Calculated properties

YAlO3 (R-3c), (11-20) surface, 7.9 Å film | GGA-PBEsol | ionization energy: 6.5 eV
GaBP2 (R3m), (11-20) facet, 7.0-Å-thick slab | LDA | ionization energy: 5.6 eV
AlB2P3 (P3m1), (11-20) facet, 6.8-Å-thick slab | GGA-PBE | ionization energy: 5.4 eV
In6TeSSe4 (Cm), sheet, 2 layers | HSE06@PBE (remark: doubtful) | ionization energy: 5.6 eV
InGaAsSb (R3m), (11-20) facet, 8.6-Å-thick slab | r²SCAN | ionization energy: 5.0 eV
In2AlAs3 (Imm2), (100) surface, 4.2 Å film | LDA | ionization energy: 5.3 eV
3C-silicon carbide (F-43m), (110) facet, 6.2 Å layer with hydrogen surface passivation | GGA-PBE | ionization energy: 5.2 eV
ZrTiO4 (C2/m), (100) surface, 5.1 Å film | GGA-PBEsol | ionization energy: 6.0 eV
diamond cubic silicon, (001) facet, 8.2 Å layer with hydrogen surface passivation | GGA-PBE | ionization energy: 5.2 eV
GeSc2SeTe3 (Imm2), (100) surface, 14.3 Å film | PW91 | ionization energy: 4.7 eV
WSSe (Imm2), two-dimensional (2D) nanosheet, thickness of 2 layers | GGA-PBE | ionization energy: 5.1 eV
BiSbTe3 (C2/m), two-dimensional (2D) nanosheet, 1L | HSE06@PBE | ionization energy: 5.3 eV
copper antimony disulfide (Pnma), (100) facet, 6.0-Å-thick slab | GGA-PBEsol | ionization energy: 5.0 eV; vs measured: CuSbS2 (Pnma): ionisation energy 4.98 eV (thermally treated, after in vacuo surface cleaning, residual Na and oxide, XPS)
ZrPtS2Se2 (Pm), two-dimensional (2D) nanosheet, 1L | optB88-vdW (remark: doubtful) | ionization energy: 5.5 eV
WMoS4 (Pmma), sheet, 2 layers | HSE06@PBE | ionization energy: 5.6 eV
PbSn2O3 (P21/m), (010) facet, 5.9-Å-thick slab | GGA-PBEsol | ionization energy: 4.5 eV
rutile germania (P42/mnm), (100) facet, 11.2-Å-thick slab | r²SCAN | ionization energy: 8.8 eV
SrIn2P2 (P63/mmc), (11-20) facet, 4.1-Å-thick slab | GGA-PBE | ionization energy: 3.3 eV
zinc metastannate (C2/m), (001) facet, 5.9-Å-thick slab | PBE+U | ionization energy: 7.6 eV
B3 aluminum antimonide, (110) facet, 4.4-Å-thick slab | GGA-PBEsol | ionization energy: 5.2 eV; vs measured: ionisation energy 5.22 eV ((110) face)
hafnium diselenide, two-dimensional (2D) nanosheet | TPSS | ionization energy: 5.7 eV
Janus SnSSe, two-dimensional (2D) nanosheet, 1L | PBEsol+D3 (remark: doubtful) | ionization energy: 6.0 eV
In3AsSb2 (P3m1), (11-20) facet, 4.5-Å-thick slab | GGA-PBE | ionization energy: 4.9 eV
MgSiO3 (R3c), (11-20) surface, 9.7 Å film | r²SCAN | ionization energy: 6.8 eV
stishovite (silica), (001) facet, 5.4-Å-thick slab | GGA-PBEsol | ionization energy: 7.6 eV; vs measured: SiO2 (amorphous): ionisation energy 9.4 eV
Sb4Se3Te3 (C2/m), (010) facet, 8.3-Å-thick slab | r²SCAN | ionization energy: 5.0 eV
MgZnO2 (C2/m), (010) surface, 4.5 Å film | RPBE | ionization energy: 3.8 eV
K2NaCl3 (I4/mmm), (110) facet, 9.3-Å-thick slab | LDA | ionization energy: 6.5 eV
AuBr, sheet | r²SCAN | ionization energy: 5.6 eV
HgTiN2 (P3m1), (11-20) facet, 6.9-Å-thick slab | LDA | ionization energy: 4.9 eV
InS, sheet | GGA-PBEsol | ionization energy: 6.4 eV
MgP2SnS6, two-dimensional (2D) nanosheet | GGA-PBEsol | ionization energy: 5.7 eV